- Ni5CuGa2Al2 intermetallic (R-3m, no. 166): r2SCAN B0 180 GPa
- LaAl intermetallic (Pm-3m, no. 221): r2SCAN magnetic moment per atom 0.0 μ_B/atom
- MnB2O4 (Pbcn, no. 60), double counting: following, kelvin: 600: PBEsol+DMFT at 600 K proportion of states on the magnetic ions at the poorer edge of the DMFT band gap, defined as 0 if the gap is absent or set by a broad band 2 %, average long-lived magnetic moment of the Mn atoms from DMFT 4.9 Bohr magnetons
- Ta3WC3 (R3m): r2SCAN+rVV10 magnetic moment per atom 0.0 μ_B/atom
- ZrCl3 (R-3c): r2SCAN+rVV10 site magnetic moment (max.) 0.57 Bohr magnetons, spontaneous magnetization 0.12 T, Fermi-level spin polarization magnitude 100 %, min(E_non-FM) − EFM 9 meV per magnetic atom
- yttrium aluminum hydride YAlH6 (R-3m, no. 166): HSE06 atomic volume 8 Å3/atom
- rubidium fluoride RbF2 (I4/mmm, no. 139): DD-r2SCANH with spin-orbit coupling calculated energy band gap 4.5 eV
- SrMn2As2 (I4/mmm): r2SCAN+rVV10 atomic volume 21 Å3/atom
- CsLaHf2S6 (C2/m): r2SCAN ρ 4.10 g cm⁻³, cohesive energy 5.48 eV/atom
- cobalt technetium chloride CoTcCl6 (P4/n, no. 85): r2SCAN+U atomic volume 30 Å3/atom
- NaMn2O3(OH) (P-1): r2SCAN+U+rVV10 ΔEf -1.8 eV/atom
- RbNiCl3 (P63/mmc): r2SCAN magnetic moment per atom 0.0 μ_B/atom
- titanium molybdenum antimonide Ti5MoSb2 (P42/mcm, no. 132): r2SCAN magnetic moment per atom 0.0 μ_B/atom
- barium manganese iridium oxide BaMnIrO6 (P312, no. 149): r2SCAN+U calculated minimum direct band gap 1.33 eV
- BiFeO3 (Cm): r2SCAN site magnetic moment (max.) 3.63 Bohr magnetons, spontaneous magnetization 0.00 T, min(E_non-FM) − EFM -208.4 meV per magnetic atom [measured: BiFeO3 (R3c): saturation magnetisation 0.01488 T (film, 298 K, weak ferromagnetism, maximum field 2387 kA/m); BiFeO3 (R3c): ordered moment 3.9 μB (for Fe, give or take 0.2, including the spin that spreads onto neighbouring oxygen, at 5 K, by inelastic neutron scattering, on a single crystal)]
- NaTmPt4 intermetallic (F-43m, no. 216): r2SCAN ΔEf -0.9 eV/atom
- lithium nickel chloride LiNiCl3 (Fddd, no. 70): r2SCAN+U magnetic moment per atom 0.4 μ_B/atom
- Gd2CuSb4 (P-4m2): r2SCAN+rVV10 site magnetic moment (max.) 7.08 Bohr magnetons, spontaneous magnetization 0.00 T, Fermi-level spin polarization magnitude 0.0 %, min(E_non-FM) − EFM -8 meV per magnetic atom
- EuCN2 (R-3m, no. 166): r2SCAN+rVV10 site magnetic moment (max.) 6.73 Bohr magnetons, spontaneous magnetization 1.25 T, Fermi-level spin polarization magnitude 100 %, min(E_non-FM) − EFM 7 meV per magnetic atom
- ScNb2B4 (Immm): r2SCAN ρ 6.05 g cm⁻³, formation energy ΔEcp relative to the most competing phases 3 meV per atom, cohesive energy 6.82 eV/atom, density of states at the Fermi level 0.23 per eV per atom
- hafnium tin selenide Hf5Sn2Se12 (C2/m, no. 12): HSE06 calculated energy band gap 1.2 eV
- YbAlO3 (Pnma): r2SCAN ρ 8.27 g cm⁻³, formation energy ΔEcp relative to the most competing phases 23 meV per atom, cohesive energy 6.23 eV/atom
- Li7SiSb (P3m1, no. 156): r2SCANh ρ 2.27 g cm⁻³, formation energy ΔEcp relative to the most competing phases 18 meV per atom
- lithium chromium vanadium sulfide Li2Cr3V2S8 (P-3m1, no. 164): r2SCAN+rVV10 ΔEf -1.2 eV/atom
- titanium oxide Ti6O11 (Pm, no. 6): r2SCAN+U ρ 3.80 g cm⁻³, formation energy ΔEcp relative to the most competing phases 75 meV per atom, density of states at the Fermi level 0.07 per eV per atom
- copper manganese fluoride CuMnF4 (I4/mcm, no. 140): r2SCAN+U calculated minimum direct band gap 1.74 eV
- RbKFe4O8 (P312): r2SCAN+U magnetic moment per atom 0.0 μ_B/atom
- K2PtH4 (P4/mmm): r2SCAN ΔEf -0.5 eV/atom
- manganese palladium fluoride MnPd2F6 (P2, no. 3): r2SCAN+U atomic volume 13 Å3/atom
- Sc2FeIr3 intermetallic (P63/mmc, no. 194): r2SCAN ρ 12.44 g cm⁻³, cohesive energy 6.46 eV/atom, density of states at the Fermi level 0.631 per eV per atom
- tetragonal YOF (P4/nmm): HSE06 ΔEf -4.0 eV/atom [measured: YOF (R-3m): formation enthalpy -1235 kJ/mol (powder, 298 K, oxide melt drop solution calorimetry)]
- magnesium nickel oxide Mg4Ni3O8 (I4/mmm, no. 139): PBE, unrelaxed PBE average altermagnetic splitting 0.039 eV, maximum altermagnetic spin splitting (PBE) 0.24 eV, highest magnetic moment on any atomic site at the PBE level 1.33 Bohr magnetons